DFT results

At the LAK level, cubic Cd3SnTe4 (space group Pm-3m, #221) shows a volume of 31.0 Å³/atom. At the DFT (r2SCAN) level, monoclinic CdMg2Zn2O5 (space group C2, #5) shows a volume of 12.6 Å³/atom. At the DFT (r2SCAN) level, trigonal Li9Mg2CoO3 (space group P-3m1, #164) shows a volume of 13.0 Å³/atom. Experiment gives TiAl2 (Cmmm) a volume of 16.09 Å³/atom (diffraction). According to DFT (r2SCAN), orthorhombic TiAl2 (space group Pmmn, #59) has a volume of 16.4 Å³/atom. According to r2SCAN+rVV10, GaAlNAs (space group P2221) has a volume of 15.9 Å³/atom. At the hybrid DFT (HSE06) level, orthorhombic Hf5ScAu8 (space group Amm2, #38) shows a volume of 19.0 Å³/atom. At the DFT (r2SCAN) level, rhombohedral KRb2TiCl6 (space group R-3, #148) shows a volume of 30.2 Å³/atom. According to DFT (r2SCAN), tetragonal YCuBi2 (space group P4/nmm, #129) has a volume of 24.7 Å³/atom. At the MACE-MPA-0 (machine-learned potential) level, SrAl2As2 (space group P63/mmc) shows a volume of 24.9 Å³/atom. According to r2SCAN+D4, monoclinic Rb2CaZn2S4 (space group C2/m, #12) has a volume of 24.8 Å³/atom. According to DFT (r2SCAN), Hf2Zr2S3O3 (space group Cm) has a volume of 15.9 Å³/atom. According to hybrid DFT (HSE06), Mg2PbSiP4 (space group I-4) has a volume of 23.4 Å³/atom.